## ε-GaTe (P-6m2)
DFT-LDA results
volume per atom: 29.2 A^3/atom
expt.: GaTe (C2/m): volume 29.94 Å³/atom (diffraction)